Mo₄TiHf₁₂Sc₇N₂₄H (space group P1, No. 1), NSP calculation by r2SCAN meta-GGA => E_f -1.7 eV per atom
ScRbTe₂ (space group P6₃/mmc, No. 194) by r2SCAN+rVV10 => mean atomic volume 34 Å^3/atom
UCuCsTeS₂ (space group Cmcm, No. 63) by r2SCAN+rVV10 (remark: the magnetic order is undecided) => max. atomic moment 1.97 Bohr magnetons, magnetic polarization J 0.13 T, energy advantage of parallel spin alignment over the best alternative arrangement 0.0 meV per magnetic atom
TiZr₂Pb₃O₁₂ (space group Pc, No. 7) by r2SCAN meta-GGA => r2SCAN high-frequency relative permittivity 6.03
Na5VWS8 (space group P-4) by r2SCAN meta-GGA => net spin moment 0.0 Bohr magnetons per atom
W₂InTlO₈ (space group P3̄m1, No. 164) by r2SCAN+rVV10 => modulus of rigidity 18 GPa, Young modulus 47 GPa
TaK₃Se₄ (space group Pmn2₁, No. 31) by a learned potential, on slabs that it relaxed and DFT didn't => area-weighted surface energy of the Wulff shape (MLIP-relaxed slabs, no DFT relaxation) 0.20 J/m², percentage area of the dominant form in the equilibrium habit, from slabs optimised with a machine-learned interatomic potential and not DFT 64 %, equilibrium morphology flatness from MLFF-optimised slabs without DFT re-optimisation 1.04, elongation of the Wulff construction from slabs optimized with a machine learning interatomic potential but not with DFT 1.58, Wulff shape sphericity (MLIP-relaxed slabs, no DFT relaxation) 0.85
clinopyroxene MnCaSi₂O₆ by r2SCAN+U => crystallographic density Dx 3.55 g cm⁻³, decomposition energy (negative if stable) 0 meV/atom; vs measured: density = 3.52 g/cm³ (johannsenite)
Nb₂Ti₇N₉ (space group Fm3̄m, No. 225), element: N by r2SCAN, with a core hole => mean N 1s BE (with core hole) 397.30 eV, span of 1s XPS binding energies over all nitrogen sites 0.58 eV
HgCu₂O₄ (space group I4₁/a, No. 88) by r2SCAN meta-GGA => crystallographic density Dx 8.38 g cm⁻³, decomposition energy (negative if stable) 0 meV/atom, atomisation energy per atom 3.36 eV per atom
NiLaO₃ (space group R3̄, No. 148) by HSE06 hybrid DFT (remark: the magnetic order is undecided) => net spin moment 0.0 Bohr magnetons per atom
orthorhombic LaScO3 (space group Pnma) by r2SCAN meta-GGA => mean atomic volume 13 Å^3/atom; vs measured: volume = 13.31 Å³/atom (diffraction)
Ho₂SiO₄Te (space group Pbcm, No. 57) by HSE06 hybrid DFT (remark: 4f levels left out) => calculated band gap 2.8 eV
Pd₆Ba₉O₂ (space group P6̄2m, No. 189) by r2SCAN meta-GGA => E_f -0.9 eV per atom
Mo₂W₃Ta₂As₂ (space group I4/mmm, No. 139) by r2SCAN+rVV10 => mean atomic volume 16 Å^3/atom
Ti₁₃Ca₁₄H₂O₃₉ (space group Pm, No. 6), neutral vacancy on the Ti sublattice, Ti-rich conditions by r2SCAN+U => E_form 2.1 eV
Rb4MgMoN4 (space group I222) by r2SCAN meta-GGA => mean atomic volume 21 Å^3/atom
half-Heusler MnNiSb (space group F-43m) by r2SCAN meta-GGA => crystallographic density Dx 7.63 g cm⁻³, decomposition energy (negative if stable) -119 meV/atom, atomisation energy per atom 3.84 eV per atom, density of states at the Fermi level 0.29 per eV per atom; vs measured: density = 7530 kg/m³, or 7.53 g/cm³ (C1_b half-Heusler)
Al₃₅SbB₁₂N₄₈ (space group P1, No. 1) by r2SCAN meta-GGA => calculated band gap 2.5 eV
W₃MnMgN₅ (space group Cm, No. 8) by r2SCAN meta-GGA => calculated band gap 0.0 eV
KRu₁₁O₄₇Br (space group P1, No. 1) by HSE06 hybrid DFT => calculated band gap 1.2 eV
NiSi (nickel monosilicide) (space group Cmcm, No. 63) by r2SCAN meta-GGA => E_f -0.3 eV per atom; vs measured: NiSi (Pnma): formation enthalpy = -85.3 kJ/mol (298 K)
TlFe(CO3)(TeO3) (space group P1) by r2SCAN+U+rVV10 => crystallographic density Dx 5.38 g cm⁻³, decomposition energy (negative if stable) 67 meV/atom
Mg₃Si₈O₁₉ (space group C2/c, No. 15) by r2SCAN meta-GGA => calculated smallest direct band-gap energy Eg,dir 5.55 eV
PtZn₂O₄ (space group Cm, No. 8), (110)-oriented surface by r2SCAN+rVV10 (remark: may be polar) => specific surface energy 1.6 J/m²
L10 NiPt (space group P4/mmm), neutral Ni vacancy, Ni-rich by r2SCAN meta-GGA => E_form 1.1 eV
TiScYCaO₆ (space group Pc, No. 7) by HSE06 hybrid DFT => calculated smallest direct band-gap energy Eg,dir 4.83 eV, calculated band gap with SOC 4.83 eV
Gd₃Ga₅O₁₂ (GGG) (space group Ia3̄d, No. 230) by r2SCAN meta-GGA (remark: the magnetic order is undecided) => net spin moment 0.0 Bohr magnetons per atom
KGdC₂O₆ (space group C2/c, No. 15) by a calculation of Ce³⁺'s light (r2SCAN+U ΔSCF and a learned potential's force constants) => spectral width of each of the two Ce³⁺ luminescence bands at T = 300 K 254 meV
NaLa12Sn2VO24 (space group P1) by r2SCAN meta-GGA (remark: the magnetic order is undecided) => max. atomic moment 1.46 Bohr magnetons, magnetic polarization J 0.04 T, energy advantage of parallel spin alignment over the best alternative arrangement 0.0 meV per magnetic atom
AgTiTaO5 (space group P-1) by HSE06 hybrid DFT => calculated smallest direct band-gap energy Eg,dir 4.05 eV, calculated band gap with SOC 3.62 eV, crystallographic density Dx 5.75 g cm⁻³, decomposition energy (negative if stable) 12 meV/atom
Ta37Se30 (space group Pm) by r2SCAN+rVV10 => mean atomic volume 20 Å^3/atom